Computed values

Q: What does DFT-r2SCAN give for Nb2S3 (No. 62)?
A: The V/N is 18.4 Å^3/atom.

Q: What does DFT-r2SCAN give for CaN31Pm31S (No. 2) (remark: 4f levels left out)?
A: The theoretical bandgap is 0.31 eV.

Q: What does DFT-HSE06 give for B3O9Sr3Y (No. 148)?
A: The ΔEf is -3.04 eV/atom.

Task: estimate the DFT-HSE06 result for Cd8SeTe7 (No. 216).
Answer: theoretical bandgap 1.39 eV

When Pt2Si (I4/mmm) is measured, the work function is 5.6 eV (approximate mid-value of reported values).
Q: What does DFT-r2SCAN give for the (101) Pt2Si surface (No. 139)?
A: The vacuum work function is 4.97 eV.

Q: What does DFT-r2SCAN give for Mg3Nb2O8 (P21/c)?
A: The density ρ is 3.47 g/cc and the cohesion energy is 6.02 eV/atom.

Q: What does DFT-r2SCAN give for the (331) Heusler alloy GeRu2Ti surface?
A: The γ_surf is 2.74 J m-2.

Task: estimate the DFT-r2SCAN result for Mg2O6PbZr (No. 148).
Answer: V/N 11.9 Å^3/atom

Q: What does DFT-r2SCAN give for BeCN2 (No. 57)?
A: The density ρ is 2.13 g/cc and the cohesion energy is 5.76 eV/atom.

Task: estimate the DFT-r2SCAN result for Cu6La7O21Rh (No. 148).
Answer: ΔEf -2.28 eV/atom

Task: estimate the DFT-HSE06 result for Ba3Hf2TaNbO12 (Cm).
Answer: theoretical lowest direct bandgap 4.62 eV, density ρ 7.42 g/cc and formation energy with respect to competing phases 42 meV/atom

Q: What does r2SCAN+rVV10 give for IrKTe3 (No. 11)?
A: The V/N is 30.7 Å^3/atom.

Task: estimate the DFT-r2SCAN result for the (101) Re5Sc3W surface (No. 74).
Answer: γ_surf 2.79 J m-2

Q: What does r2SCAN+rVV10 give for HgMoTe2 (No. 194)?
A: The V/N is 26.8 Å^3/atom.

As measured, Na2SO4 (Cmcm) has a volume of 12.57 Å³/atom (diffraction).
Task: estimate the r2SCAN+rVV10 result for Na2SO4 (Fddd).
Answer: V/N 12.1 Å^3/atom

Task: estimate the DFT-r2SCAN result for AlBi3Ti5 (No. 193).
Answer: V/N 19.2 Å^3/atom

Task: estimate the DFT-r2SCAN result for the (010) Al3O6Sc surface (No. 33).
Answer: γ_surf 1.78 J m-2

Task: estimate the r2SCAN+rVV10 result for Mg12ReTe16Zn3 (No. 217).
Answer: compression modulus 41 GPa

Task: estimate the DFT-r2SCAN result for GeS5Sc6 (No. 12).
Answer: V/N 18.3 Å^3/atom

Q: What does r2SCAN+rVV10 give for the (110) InNaTe2 surface (No. 140)?
A: The γ_surf is 0.26 J m-2.

Q: What does r2SCAN+rVV10 give for BaO6SrTeZn (No. 148)?
A: The modulus of rigidity is 52 GPa and the Young's modulus of elasticity is 136 GPa.

Q: What does r2SCAN+U+rVV10 give for O12Sn2Ti5 (No. 11)?
A: The total magnetic moment per atom is 0.00 Bohr magnetons per atom.

Q: What does r2SCAN+rVV10 give for LuSbSe3 (No. 15)?
A: The V/N is 29.1 Å^3/atom.

Q: What does DFT-r2SCAN give for Al3Co4Fe (No. 123)?
A: The ΔEf is -0.44 eV/atom.